[r²SCAN+D3(BJ)] SbPOCl8 [No. 62], at p = 1 GPa: volume = 24.4 Å³/atom; vs experiment: SbPOCl8 (Pnma) at ambient pressure: volume 26.86 Å³/atom (diffraction)